- ScPd2InGa2 [No. 164]: DFT-r2SCAN number of 3d electrons per scandium atom in filled states 1.9, band center ε_3d − EF of occupied Sc states -2.23 eV, number of 4d electrons per palladium atom in filled states 9.3, band center ε_4d − EF of occupied Pd states -3.52 eV, number of 5s electrons per indium atom in filled states 1.0, band center ε_5s − EF of occupied In states -6.19 eV
- Zr2SeS2 [C2/m]: DFT-r2SCAN real part of the dielectric constant at a wavelength of 633 nm -1.3, ε2 at 633 nm 5.3
- In3Sn2 [No. 166]: DFT-r2SCAN small-sphere absorption in water over the 400–700 nm range 4.0 μm²/μm³, small-sphere absorption in water over the 700–1350 nm range 1.1 μm²/μm³
- Y4MgAuZn2 [R-3m]: DFT-r2SCAN CIELAB lightness L* 77, a* -1, CIELAB b* -1, C* 1
- K2TbTmO4 [P2/m]: DFT-r2SCAN conduction-band effective mass at 8° from [10−1] 0.61 m_0, conduction-band effective mass at 13° from [101] 0.75 m_0, me* along b 0.76 m_0
- Y2MnNi3Ga4 [No. 115]: DFT-r2SCAN Fermi-level DOS projected onto Y 4d orbitals (per eV per Y atom) 0.75, Fermi-level DOS projected onto Mn 3d orbitals (per eV per Mn atom) 0.53, Fermi-level DOS projected onto Ni 3d orbitals (per eV per Ni atom) 0.56, Fermi-level DOS projected onto Ga 4s orbitals (per eV per Ga atom) 0.033, Fermi-level DOS projected onto Ga 4p orbitals (per eV per Ga atom) 0.49
- TiCo3H [No. 221]: DFT-r2SCAN real part of the dielectric constant at a wavelength of 633 nm 17, ε2 at 633 nm 54
- Sr3GaAs3 [No. 64]: r2SCAN+rVV10 mean atomic volume 28.4 Å^3/atom [measured: Sr3GaAs3 (Pnma): volume 28.54 Å³/atom (200 K, diffraction)]
- Nb2NiPd [No. 123]: DFT-r2SCAN worst-axis resistivity scaling figure of merit ρ0 × λ 8.09 ×10⁻¹⁶ Ω m²
- Cs2RbYBr6 [No. 14]: DFT-HSE06 calculated E_gap 5.78 eV
- CaLaPtGe2 [No. 12]: DFT-r2SCAN rigidity modulus 38.9 GPa, E 99.3 GPa, Poisson's ratio (μ) 0.28, density ρ 7.27 g/cm³, bulk modulus B 72.5 GPa, universal anisotropy factor AU 0.38
- Na2LiOCl [No. 123]: r2SCAN + SOC magnitude of the valence-band spin splitting 0.00 meV, linear-in-k valence-band spin-splitting parameter 0.00 eV Å, magnitude of the conduction-band spin splitting 0.00 meV, SOC-induced spin-splitting parameter α (conduction band) 0.00 eV Å